Simulation summary

| Compound | Space group | Case | Functional | Theoretical energy gap [eV] | experiment |
|---|---|---|---|---|---|
| Tl2HgTe2 | P21/m | - | AM05 | 0.0 | - |
| trigonal SiC (carborundum) | No. 156 | - | r²SCAN+D3(BJ)-ATM | 2.1 | SiC (α, P63mc): band gap = 3.03 eV (0 K, indirect) |
| rhombohedral LaPtSi2 | No. 166 | - | vdW-DF3-opt1 | 0.0 | - |
| orthorhombic RbIO3 (rubidium iodate) | No. 31 | - | DSH | 4.5 | RbIO3 (R3m): band gap = 4.0 eV (powder) |
| tetragonal yttrium dicarbide | - | +2% biaxial strain in the (001) plane | PBEsol | 0.0 | unstrained YC2 (CaC2 type (C11a), body-centred tetragonal, I4/mmm): band gap = 0 eV (a metal, no gap) |
| cubic Cu3AsSe4 | No. 215 | - | TM | 0.0 | Cu3AsSe4 (I-42m): band gap = 0.88 eV (298 K) |
| rhombohedral In4AlPAs4 | No. 160 | - | HSE06 | 0.9 | - |
| Mg3Zn5O8 | P3m1 | - | GW (G₀W₀@HSE06) | 3.8 | - |
| tetragonal Ag2ZnPbS4 | No. 121 | at 3 GPa | optPBE-vdW | 0.0 | - |
| orthorhombic La3GaO6 | No. 36 | at 12 GPa | PBEsol0 | 6.4 | - |
| orthorhombic GeSi7 | No. 35 | on the lattice of SnSi7 | rev-vdW-DF2 | 0.0 | - |
| tetragonal SrCuAsF | No. 129 | - | HSEsol | 0.0 | - |
| Ce3GaO | Pm-3m | - | HSE06 | 0.0 | - |
| tetragonal Nb4CN2 | No. 119 | - | HSE06 | 0.0 | - |
| tetragonal Ag2CuVTe4 | No. 111 | - | B1WC | 1.4 | - |
| rhombohedral BSe (boron monoselenide) | No. 160 | on the lattice of BS | HSE06 | 2.3 | - |